Computed values

Compound; Symmetry; System; Functional; Remark; Result; lab value
HfSn2SSe5; P3m1; -; r2SCAN+rVV10; -; formation energy per atom -0.86 eV/atom; -
InTlK2Sb2; Cm; -; HSE06; -; "ρ 4.727 g cm⁻³; ⟨dNN⟩ 3.099 Å; unit cell dimension a 11.75 Å; unit-cell edge length b 4.704 Å; c-axis lattice parameter 8.277 Å; β (conventional cell) 100.2 degrees"; -
KTlBiH; P3m1; -; r2SCAN50; doubtful; theoretical energy gap 1.80 eV; -
Ni7V2; C2/m; lattice fixed to that of Ta2Ni7; BLYP; -; electronic density of states near the Fermi level (within about 0.2 eV) 1.119 states/eV per atom; -
VMo3S7Se; P3m1; -; SOGGA; -; "electronic density of states near the Fermi level (within about 0.4 eV) 0.175 states/eV per atom; spin polarization near the Fermi level -14.79 %; max. atomic spin moment ms 0.646 Bohr magnetons"; -
Cu4IrW; F-43m; -; HSE06; -; theoretical energy gap 0.00 eV; -
sodium tetrafluoroaurate (NaAuF4); P4/mmm; -; SG4; -; V/N 19.1 Å3/atom; NaAuF4 (I4/mcm): volume 13.90 Å³/atom (diffraction)
TaCo; P21/m; -; r²SCAN; -; "ρ 14.15 g cm⁻³; ⟨dNN⟩ 2.529 Å; unit cell dimension a 3.013 Å; unit-cell edge length b 3.939 Å; c-axis lattice parameter 4.976 Å; β (conventional cell) 107.6 degrees"; -
PbCoGdSi2; C2; -; PET-OMat-S (machine-learned potential); -; V/N 19.4 Å3/atom; -
SnSr3F2; Cmcm; under 1 GPa; HSE06; -; "photon energy at which the absorption coefficient reaches 10 μm⁻¹ 1.753 eV; 589 nm reflectivity 47.58 %; RI at 589 nm 3.723; absorption index k at 589 nm 2.471; RI at 193 nm 0.900; absorption index k at 193 nm 1.073"; -
VMgF6; P4/mmm; ordered P4/mmm structure with 67% unlike-atom pairs; LDA; -; max. atomic spin moment ms 0.899 Bohr magnetons; -
Al5Cu2NiIr2; Cm; -; BEEF-vdW; -; electronic density of states near the Fermi level (within about 0.2 eV) 0.406 states/eV per atom; -